First-principles data

formula, space group, case, theory, remark, result, lab value
AlCuRu2, P4/mmm, -, optPBE-vdW, -, C33 269.6 GPa; C44 148.6 GPa; Voigt-Reuss-Hill Poisson ratio ν_VRH 0.296; longitudinal wave speed cL in a polycrystal 6.027 km s⁻¹; shear sound speed (polycrystalline) 3.242 km s⁻¹; ΘD (elastic) 454.4 K, -
WMo2Ge2, P4/mbm, -, DFT-PBEsol, -, C33 315.4 GPa; C44 138.1 GPa; Voigt-Reuss-Hill Poisson ratio ν_VRH 0.345; longitudinal wave speed cL in a polycrystal 5.419 km s⁻¹; shear sound speed (polycrystalline) 2.638 km s⁻¹; ΘD (elastic) 357.9 K, -
FeS (iron(II) sulfide), P6_3/mmc, -, DFT (r2SCAN), -, C33 342.6 GPa; C44 99.48 GPa; Voigt-Reuss-Hill Poisson ratio ν_VRH 0.255; longitudinal wave speed cL in a polycrystal 7.117 km s⁻¹; shear sound speed (polycrystalline) 4.082 km s⁻¹; ΘD (elastic) 586.1 K, "FeS (tetragonal anti-PbO type, P4/nmm): Debye temperature = 257 K (single crystal, calorimetric, relaxation calorimetry)"
Co4ZnAl3, P4/mmm, on the lattice of Co4ZnGa3, DFT (r2SCAN), -, C33 306.0 GPa; C44 151.2 GPa; Voigt-Reuss-Hill Poisson ratio ν_VRH 0.219; longitudinal wave speed cL in a polycrystal 7.108 km s⁻¹; shear sound speed (polycrystalline) 4.265 km s⁻¹; ΘD (elastic) 623.0 K, -
PbWO4, I41/amd, -, hybrid DFT (HSE06), -, C33 134.4 GPa; C44 15.67 GPa; Voigt-Reuss-Hill Poisson ratio ν_VRH 0.376; longitudinal wave speed cL in a polycrystal 3.540 km s⁻¹; shear sound speed (polycrystalline) 1.579 km s⁻¹; ΘD (elastic) 204.1 K, -
SrAt2, P-3m1, on the lattice of CaAt2, r2SCAN+D3(BJ), -, C33 34.15 GPa; C44 9.83 GPa; Voigt-Reuss-Hill Poisson ratio ν_VRH 0.318, -
Al5Ir2Nb, I4/mmm, in the unit cell of NbNi2Al5, hybrid DFT (HSE06), -, C33 338.5 GPa; C44 143.7 GPa; Voigt-Reuss-Hill Poisson ratio ν_VRH 0.246; longitudinal wave speed cL in a polycrystal 6.715 km s⁻¹; shear sound speed (polycrystalline) 3.895 km s⁻¹; ΘD (elastic) 536.4 K, -
CoRh2Ge, I4/mmm, in the unit cell of Rh2CoPb, DFT (r2SCAN), doubtful: it relaxed to a cell whose proportions differ from the given one's by over 8%, C33 93.43 GPa; C44 42.25 GPa; largest local magnetic moment (spin contribution) 2.174 μB, -
V4WTi5, P4/mmm, at 4 GPa, DFT-PBEsol, -, C33 210.9 GPa; C44 25.08 GPa; Voigt-Reuss-Hill Poisson ratio ν_VRH 0.422; longitudinal wave speed cL in a polycrystal 5.392 km s⁻¹; shear sound speed (polycrystalline) 1.984 km s⁻¹; ΘD (elastic) 275.2 K, -
AgAlSe2, P42/m, -, AM05, -, C33 44.02 GPa; C44 1.38 GPa; Voigt-Reuss-Hill Poisson ratio ν_VRH 0.302; longitudinal wave speed cL in a polycrystal 1.904 km s⁻¹; shear sound speed (polycrystalline) 1.013 km s⁻¹; ΘD (elastic) 109.1 K, -
PdWZr6, I4/mmm, -, DFT-PBEsol, -, C33 145.5 GPa; C44 50.04 GPa; Voigt-Reuss-Hill Poisson ratio ν_VRH 0.337; longitudinal wave speed cL in a polycrystal 4.522 km s⁻¹; shear sound speed (polycrystalline) 2.242 km s⁻¹; ΘD (elastic) 275.7 K, -
Cu2Mg2Sr, I4/mmm, -, DFT-PBEsol, -, C33 75.28 GPa; C44 22.39 GPa; Voigt-Reuss-Hill Poisson ratio ν_VRH 0.317; longitudinal wave speed cL in a polycrystal 4.244 km s⁻¹; shear sound speed (polycrystalline) 2.197 km s⁻¹; ΘD (elastic) 263.5 K, -
NbTaN, P4/nmm, -, DFT-PBEsol, -, C33 430.4 GPa; C44 95.60 GPa; Voigt-Reuss-Hill Poisson ratio ν_VRH 0.306; longitudinal wave speed cL in a polycrystal 5.953 km s⁻¹; shear sound speed (polycrystalline) 3.147 km s⁻¹; ΘD (elastic) 447.1 K, -
La2Lu2In2O, I4/mmm, -, DFT-PBEsol, -, C33 112.0 GPa; C44 21.99 GPa; Voigt-Reuss-Hill Poisson ratio ν_VRH 0.270; longitudinal wave speed cL in a polycrystal 3.729 km s⁻¹; shear sound speed (polycrystalline) 2.093 km s⁻¹; ΘD (elastic) 235.9 K, -
V5Se2, I4/mmm, -, rVV10, -, C33 89.19 GPa; C44 10.52 GPa; Voigt-Reuss-Hill Poisson ratio ν_VRH 0.324, -
Ru4MoTi5, P4/mmm, -, DFT-PBEsol, -, C33 398.2 GPa; C44 80.49 GPa; Voigt-Reuss-Hill Poisson ratio ν_VRH 0.309; longitudinal wave speed cL in a polycrystal 6.421 km s⁻¹; shear sound speed (polycrystalline) 3.374 km s⁻¹; ΘD (elastic) 462.1 K, -
Ti2Cu2WRu3, P4mm, -, DFT (r2SCAN), -, C33 340.4 GPa; C44 106.4 GPa; Voigt-Reuss-Hill Poisson ratio ν_VRH 0.310; longitudinal wave speed cL in a polycrystal 5.657 km s⁻¹; shear sound speed (polycrystalline) 2.970 km s⁻¹; ΘD (elastic) 411.2 K, -
Pb2Ti2O5, P4/mmm, -, DFT-PBEsol, -, C33 106.8 GPa; C44 41.80 GPa; Voigt-Reuss-Hill Poisson ratio ν_VRH 0.294; longitudinal wave speed cL in a polycrystal 4.925 km s⁻¹; shear sound speed (polycrystalline) 2.659 km s⁻¹; ΘD (elastic) 370.1 K, -
Ir7Ni, I4/mmm, -, DFT-PBEsol, -, C33 576.1 GPa; C44 236.5 GPa; Voigt-Reuss-Hill Poisson ratio ν_VRH 0.263; longitudinal wave speed cL in a polycrystal 5.473 km s⁻¹; shear sound speed (polycrystalline) 3.106 km s⁻¹; ΘD (elastic) 429.8 K, -
SnPt2Sr5, I4/mcm, -, DFT (r2SCAN), -, C33 48.11 GPa; C44 19.67 GPa; Voigt-Reuss-Hill Poisson ratio ν_VRH 0.295; longitudinal wave speed cL in a polycrystal 3.101 km s⁻¹; shear sound speed (polycrystalline) 1.672 km s⁻¹; ΘD (elastic) 173.8 K, -
Sn4CdZnSr4O2S12, P-4, in the unit cell of Sr4ZnCdGe4O2S12, hybrid DFT (HSE06), -, C33 98.81 GPa; C44 17.08 GPa; Voigt-Reuss-Hill Poisson ratio ν_VRH 0.338; longitudinal wave speed cL in a polycrystal 4.541 km s⁻¹; shear sound speed (polycrystalline) 2.244 km s⁻¹; ΘD (elastic) 260.6 K, -
RbAgC2, P42/mmc, -, DFT (r2SCAN), -, C33 13.15 GPa; C44 2.38 GPa; Voigt-Reuss-Hill Poisson ratio ν_VRH 0.300, -
ZnRu5Hf4, P4/mmm, -, DFT-PBEsol, -, C33 391.2 GPa; C44 84.08 GPa; Voigt-Reuss-Hill Poisson ratio ν_VRH 0.294; longitudinal wave speed cL in a polycrystal 5.087 km s⁻¹; shear sound speed (polycrystalline) 2.748 km s⁻¹; ΘD (elastic) 363.5 K, -
Sc2OS2, P4/nmm, -, rVV10, -, C33 142.7 GPa; C44 8.85 GPa; Voigt-Reuss-Hill Poisson ratio ν_VRH 0.353, -
AlInPSb, P-4m2, in the unit cell of GaAlPSb, DFT (r2SCAN), -, C33 121.5 GPa; C44 37.10 GPa; Voigt-Reuss-Hill Poisson ratio ν_VRH 0.356; longitudinal wave speed cL in a polycrystal 5.245 km s⁻¹; shear sound speed (polycrystalline) 2.481 km s⁻¹; ΘD (elastic) 286.1 K, -
Ti4MoIr3, I4/mmm, -, DFT-PBEsol, -, C33 402.9 GPa; C44 100.5 GPa; Voigt-Reuss-Hill Poisson ratio ν_VRH 0.342; longitudinal wave speed cL in a polycrystal 5.334 km s⁻¹; shear sound speed (polycrystalline) 2.612 km s⁻¹; ΘD (elastic) 357.0 K, -
TaPt2Al5, I4/mmm, on the lattice of TaNi2Al5, DFT (r2SCAN), -, C33 333.0 GPa; C44 145.8 GPa; Voigt-Reuss-Hill Poisson ratio ν_VRH 0.319; longitudinal wave speed cL in a polycrystal 5.936 km s⁻¹; shear sound speed (polycrystalline) 3.060 km s⁻¹; ΘD (elastic) 426.0 K, -
delafossite silver aluminate, R-3m, -, DFT (r2SCAN), -, C33 510.3 GPa; C44 16.98 GPa; Voigt-Reuss-Hill Poisson ratio ν_VRH 0.338, -
Ga4P3Bi, I-42m, -, DFT (r2SCAN), -, C33 114.7 GPa; C44 59.55 GPa; Voigt-Reuss-Hill Poisson ratio ν_VRH 0.231; longitudinal wave speed cL in a polycrystal 5.031 km s⁻¹; shear sound speed (polycrystalline) 2.975 km s⁻¹; ΘD (elastic) 346.8 K, -
InCd2Sc3, P4/mmm, -, BEEF-vdW, -, C33 73.86 GPa; C44 57.65 GPa; Voigt-Reuss-Hill Poisson ratio ν_VRH 0.309, -
PdBa2Se, R-3m, -, DFT-PBEsol, -, C33 55.32 GPa; C44 25.15 GPa; Voigt-Reuss-Hill Poisson ratio ν_VRH 0.284; longitudinal wave speed cL in a polycrystal 3.288 km s⁻¹; shear sound speed (polycrystalline) 1.807 km s⁻¹; ΘD (elastic) 184.4 K, -
SnZnCl6, P312, -, DFT (r2SCAN), -, C33 81.44 GPa; C44 17.03 GPa; Voigt-Reuss-Hill Poisson ratio ν_VRH 0.308; longitudinal wave speed cL in a polycrystal 4.303 km s⁻¹; shear sound speed (polycrystalline) 2.265 km s⁻¹; ΘD (elastic) 266.9 K, -